| Crystal | Symmetry | Case | Functional | Remark | Result | experiment |
|---|---|---|---|---|---|---|
| trigonal Al1 Ca1 Si2 | P-3m1 | - | r2SCANh | - | ΔEf -0.35 eV/atom | - |
| Ca12Be17O29 | F-43m | - | r2SCAN meta-GGA | - | cell volume per atom 12.2 Å^3/atom | volume 11.89 Å³/atom (diffraction) |
| rhombohedral Cu3 Pt4 Sb1 | R-3m | - | r2SCAN meta-GGA | - | ΔEf -0.13 eV/atom | - |
| Na16B8O21 | P1 | - | HSE06 hybrid DFT | - | ΔEf -2.07 eV/atom | - |
| monoclinic Al1 La3 S6 Se1 Zn1(001) | P2_1 | - | band alignment in G0W0 (on r2SCAN's bands) | - | G0W0 ionization potential 6.58 eV; EA (G0W0) 2.95 eV; E_CBM − E(H⁺/H₂) at pH 7 (G0W0, vacuum energy scale) 1.08 eV; O₂/H₂O redox energy at pH 7 relative to the G0W0 quasiparticle VBM 1.32 eV; lesser of the water reduction and oxidation margins at pH 7 from G_0W_0 band edges of the most stable face 1.08 eV | - |
| rhombohedral C2 Ti1 V1 | R-3m | dilute-limit Cu incorporation | r2SCAN meta-GGA | - | enthalpy of solution of Cu 2.71 eV; Cu dissolution enthalpy under solute-saturated conditions 2.71 eV; change in crystal volume on incorporating a single copper impurity 9.4 Å3; change in heat of solution ΔH_sol on going from the elemental reference to saturation 0.00 eV | - |
| B2S3 | Cc | - | HSE06 hybrid DFT | - | theoretical minimum direct energy gap 3.30 eV | - |
| triclinic sodium tetratitanate (Na2Ti4O9) | P-1 | - | r2SCAN+rVV10 | - | magnetic moment per atom 0.00 μB/atom | - |
| orthorhombic B1 Fe1 Ni2 | Pnma | - | r2SCAN meta-GGA | - | largest atomic magnetic moment 2.76 μB; μ_0M_s 1.01 T; abs((N_↑ − N_↓)/(N_↑ + N_↓)) at EF 39 %; energy of the lowest non-ferromagnetic order relative to the ferromagnetic state 34 meV per magnetic atom | - |
| orthorhombic inverse perovskite Ca3SiO(120) | Pnma | - | r2SCAN+rVV10 | - | surface formation energy 1.13 J/m2 | - |
| tetragonal Ag1 Ba1 Na1 O4 Si1(001) | P-42_1m | slab: large | the study of adsorption in HSE06+D4 (starting from r2SCAN's structures) | - | E_ads of CO (HSE06+D4) -0.95 eV | - |
| In3AlO6 | R-3 | - | r2SCAN for the defects, against the other code's G0W0 band edges | - | Fermi-level limit for hole doping measured upward from the one-shot GW valence band top 1.42 eV; n-type doping limit below the G0W0 CBM -1.38 eV | - |
| As2Te2S | R-3m | - | r2SCAN+rVV10 | - | magnetic moment per atom 0.00 μB/atom | - |
| triclinic Mo1 O40 Sn4 Ta1 Ti14 | P-1 | - | r2SCAN meta-GGA | - | B0 197 GPa | - |
| tetragonal Fe3 Ge4 Ru1 Zr4 | P-42m | - | r2SCAN meta-GGA | - | calculated density 7.74 g/cm3; energy relative to competing phases 35 meV atom⁻¹; atomization energy per atom 5.52 eV/atom; density of states at the Fermi level 0.44 per eV per atom | - |
| tetragonal Ru10 Sr1 Ta19 | P4/mmm | - | r2SCAN meta-GGA | the magnetic order is undecided | magnetic moment per atom 0.02 μB/atom | - |